Simulation summary

Cr$_3$Si (Pm$\bar{3}$n), (001) in-plane biaxial strain of +3%, no out-of-plane cell relaxation
functional: DFT (PBEsol)
density of states within about 0.2 eV of the Fermi level: 0.746 states/eV per atom
energy relative to the unstrained cell: 35.84 meV/atom
mean in-plane stress, positive in tension: 16.79 GPa

SnAg$_8$ (I4/mmm)
functional: r2SCAN+SOC
remark: doubtful
density of states within about 0.2 eV of the Fermi level: 0.226 states/eV per atom

full-Heusler Co$_2$MnGe, -1.5% (001) biaxial strain
functional: DFT (PBEsol)
density of states within about 0.2 eV of the Fermi level: 0.319 states/eV per atom
mean Fermi velocity: 5.023 10⁵ m/s
spin polarisation near the Fermi level: 93.32 %
largest spin moment on one atom: 2.980 μB
magnetocrystalline anisotropy (positive for an easy axis): 0.014 meV/atom
magnetocrystalline anisotropy per volume (positive for an easy axis): 0.203 MJ/m³
measured: unstrained Co2MnGe (Fm-3m): ordered moment = 3.25 μB (for Mn, XMCD)

Pd, +1.5% (111) biaxial strain
functional: vdW-DF3-opt1
density of states within about 0.2 eV of the Fermi level: 2.278 states/eV per atom
mean Fermi velocity: 2.849 10⁵ m/s

AlZnNi$_4$Ti$_2$ (P$\bar{3}$m1)
functional: optB88-vdW
density of states within about 0.2 eV of the Fermi level: 0.836 states/eV per atom

Ni$_3$PtBa$_2$ (R$\bar{3}$m), ε_[0001] = +2%, uniaxial
functional: DFT (PBEsol)
density of states within about 0.2 eV of the Fermi level: 0.520 states/eV per atom
energy relative to the unstrained cell: 2.020 meV/atom
uniaxial stress, positive in tension: 1.702 GPa

In$_2$Pd$_4$Zr$_3$ (P$\bar{3}$m1), at a pressure of 6 GPa
functional: r2SCAN+SOC
density of states within about 0.2 eV of the Fermi level: 0.483 states/eV per atom

SnCu$_2$BaGe (I4mm), +2.4% (001) biaxial strain
functional: DFT-LDA
density of states within about 0.2 eV of the Fermi level: 0.443 states/eV per atom

Ag$_2$CaGeS$_4$ (I$\bar{4}$2m), ε_[001] = -0.5%, uniaxial
functional: vdW-DF3-opt1
density of states within about 0.2 eV of the Fermi level: 0.016 states/eV per atom

MgBiF6 (C2/m)
functional: r2SCAN+D4
density of states within about 0.2 eV of the Fermi level: 0.529 states/eV per atom

Ni2AuIn2 (P3m1)
functional: DFT-LDA
density of states within about 0.2 eV of the Fermi level: 0.513 states/eV per atom

Ni$_3$PdSc$_4$ (R$\bar{3}$m), -3% (0001) biaxial strain
functional: hybrid DFT (HSE06)
density of states within about 0.2 eV of the Fermi level: 0.483 states/eV per atom